First-principles data

| formula | symmetry | system | functional | result | experiment |
|---|---|---|---|---|---|
| GaAlN2 | R3m, rhombohedral | +1.2% (0001) biaxial strain | HSE | calculated min. direct gap 3.776 eV | - |
| BaSrAuSb | F-43m | - | LDA | C44 17.93 GPa; Poisson's ratio (Hill) 0.296; longitudinal acoustic velocity (polycrystalline average) 3.126 km s⁻¹; S-wave velocity of the polycrystalline material 1.684 km s⁻¹; Debye temperature from elastic constants 179.4 K | - |
| VCoSi | P-62m, hexagonal | - | HISS | near-Fermi-level density of states (DOS, window half-width ≈ 0.2 eV) 0.091 states/eV per atom; near-EF spin polarization 4.66 %; highest spin moment of any atom 1.590 μ_B | - |
| BaGe2Si2 | P-3m1, trigonal | - | r²SCAN | electrical resistivity at 300 K 24.8 μΩ-cm | - |
| Ba2SnPbO6 | C2/m, monoclinic | uniaxial strain ε = +1% along [100] | r²SCAN | calculated VBM–CBM gap 0.62 eV | - |
| half-Heusler ScPdSb | - | +1% (001) biaxial strain | HSE | calculated VBM–CBM gap 0.40 eV | unstrained ScPdSb (F-43m): band gap = 0.23 eV |
| IrAl3 | P-3m1 | - | GGA-PBEsol | electrical resistivity at 300 K 11.3 μΩ-cm | - |
| Rb2NaInI4 | P2/m, monoclinic | - | GGA-PBEsol | average electron effective mass 0.49 mₑ | - |
| BaMoAsO6 | P312, trigonal | - | PBEsol+U | volume per atom 14.4 Å³ per atom | - |
| GaAlP2 | R-3m, rhombohedral | - | GGA-PBEsol | volume per atom 20.6 Å³ per atom | - |
| CdHg3O4 | Pm, monoclinic | -1% (010) biaxial strain | r²SCAN | calculated VBM–CBM gap 0.78 eV | - |
| MgZnO2 | P4/mmm, tetragonal | uniaxial strain ε = -3% along [110] | PET-MAD-S 1.6 (machine-learned potential) | average lattice thermal conductivity at 300 K 17.62 W/mK; κL perpendicular to c at 300 K 19.96 W/mK; c-axis component of the lattice thermal conductivity tensor at 300 K 12.94 W/mK; average κL at 300 K (isotopically pure) 18.13 W/mK | - |